[DFT (r2SCAN)] ordered Mg0.4Cd0.2Zn0.4S (Imm2, No. 44): lowest optical phonon at the zone centre (negative if imaginary) = 49.97 cm⁻¹, mean electronic relative permittivity = 4.701, long-wavelength refractive index (mean over directions) = 2.168
[PET-MAD-S 1.6+D3(BJ) (machine-learned potential)] LaNbO4 (I41/a), +1% biaxial strain in the (001) plane (remark: without LO-TO splitting): top optical phonon = 756 cm⁻¹ [experimental value: unstrained LaNbO4 (monoclinic fergusonite, C2/c): highest zone-centre phonon = 803.4 cm⁻¹ (powder, 300 K, Raman spectroscopy)]
[DFT-PBEsol] WCoGe2Si2 (P4/mmm, No. 123): resistivity times mean free path, ρλ (along c) = 22.06 10⁻¹⁶ Ω m², shear modulus (Hill average) = 102.2 GPa, Young's modulus (Hill average) = 259.3 GPa, elastic constant C11 = 324.1 GPa, elastic constant C12 = 129.4 GPa, elastic constant C13 = 105.1 GPa
[PBE+U] Gd3Pd2Ni11B2 (Cmmm, No. 65): energy of formation = -0.42 eV per atom
[DFT (r2SCAN)] rock-salt VO (Fm-3m), on the lattice of VN: mean distance to the nearest neighbour = 2.053 Å, mean distance from the O site to its 6 nearest neighbours = 2.053 Å
[PBE+U] Ba2Co2CrF12 (P-1, No. 2): net moment = 0.23 μB per atom
[PBEsol0] ordered AlP0.5As0.5 (P-4m2, No. 115): calculated smallest direct gap = 2.841 eV
[DFT (r2SCAN)] Ga2AlBP4 (P3m1): mean electron mass = 0.23 electron masses
[rSCAN] TiTaWVC2 (Pm, No. 6): calculated band gap = 0.00 eV
[DFT-PBE] ordered CuCoAs0.5Sb0.5 (P4mm, No. 99): net moment = 0.08 μB per atom
[revPBE] ordered Ca0.5Sr0.5HfO3 (Amm2, No. 38): mean electron mass = 0.74 electron masses
[DFT-PBEsol] ordered Ta0.5Nb0.5P (P3m1, No. 156): mean Fermi velocity = 2.211 10⁵ m/s